DFT results

[HSE06] Mg5Nb2Se4Cl8 [P-3m1]: calculated E_g (direct) = 1.31 eV
[HSE06] Fr2GeH6 [R3m]: calculated E_g (direct) = 3.58 eV
[r2SCAN+rVV10] V2PO4N [Cc]: ΔE_f = -2.2 eV atom⁻¹
[r²SCAN] Cr5NaS8 [P2/m]: ΔE_f = -1.1 eV atom⁻¹
[r²SCAN] U2O5 [R3m]: net spin moment = 0.3 μB/atom
[r2SCAN+U] CrFeF6 [R-3]: mass per unit volume = 3.82 g/cc, energy relative to the most stable decomposition products = 3 meV atom⁻¹
[r²SCAN] HfV2S4 [P2/m]: largest atomic magnetic moment = 2.23 μB, J_s = 0.00 T, Fermi-level spin polarization magnitude = 0.0 %, energy by which FM order is favored over the best competing order = -238 meV per magnetic atom
[HSE06] SnO2 [P2/m]: net spin moment = 0.0 μB/atom
[r²SCAN] PtMoSi [Pnma]: volume per atom = 14 A^3/atom
[PBE] Mo2CrP [I-42m]: volume per atom = 14 A^3/atom
[r2SCAN+D4] 3R-ZrCl2: ΔE_f = -2.0 eV atom⁻¹ [expt.: ZrCl2 (phase not stated): formation enthalpy = -502 kJ/mol (298.15 K)]
[r²SCAN] Gd2S3-type Y2O3 [Pnma]: ΔE_f = -3.8 eV atom⁻¹ [expt.: Y2O3 (C): formation enthalpy = -1905.3 kJ/mol (298 K)]
[r²SCAN] Cu6CaO8 [Pm-3]: mass per unit volume = 5.78 g/cc, atomisation energy per atom = 4.20 eV atom⁻¹, D(E_F) = 0.282 per eV per atom
[PBE] Gd2OS2 [P2_1/c]: net spin moment = 0.0 μB/atom
[r2SCAN+rVV10] TcTiPb2O6 [Fm-3m]: ΔE_f = -2.1 eV atom⁻¹
[r²SCAN] Na5NiO5C [Pmm2]: largest atomic magnetic moment = 0.83 μB, J_s = 0.00 T, energy by which FM order is favored over the best competing order = -3 meV per magnetic atom
[PBE] SrSO3 [P2_1/m]: mass per unit volume = 3.77 g/cc, energy relative to the most stable decomposition products = 55 meV atom⁻¹, atomisation energy per atom = 4.97 eV atom⁻¹ [expt.: SrSO3 (orthorhombic): density = 3.9 g/cm³]
[r²SCAN] Hg2Li2O3 [Fmm2], spin-restricted: ΔE_f = -1.1 eV atom⁻¹
[r²SCAN] CuSr2O3 [Immm]: mass per unit volume = 5.48 g/cc, atomisation energy per atom = 4.99 eV atom⁻¹
[HSE06] HfBa2Se4 [Cmce]: calculated E_g (direct) = 1.35 eV
[PBEsol, at 300 K with vibrations] β-TaON [P21/c]: V(300 K) from PBEsol including phonons = 10.65 A^3/atom [expt.: volume = 10.76 Å³/atom (diffraction)]
[r²SCAN] NiPd3Cu4 [Im-3m]: mass per unit volume = 10.29 g/cc, energy relative to the most stable decomposition products = 69 meV atom⁻¹, atomisation energy per atom = 4.10 eV atom⁻¹, D(E_F) = 0.39 per eV per atom
[r²SCAN] MoTa4C5 [I4/m]: mass per unit volume = 13.31 g/cc, energy relative to the most stable decomposition products = 57 meV atom⁻¹, atomisation energy per atom = 8.08 eV atom⁻¹, D(E_F) = 0.32 per eV per atom
[PBE] CsLiCl2 [C2/c]: volume per atom = 32 A^3/atom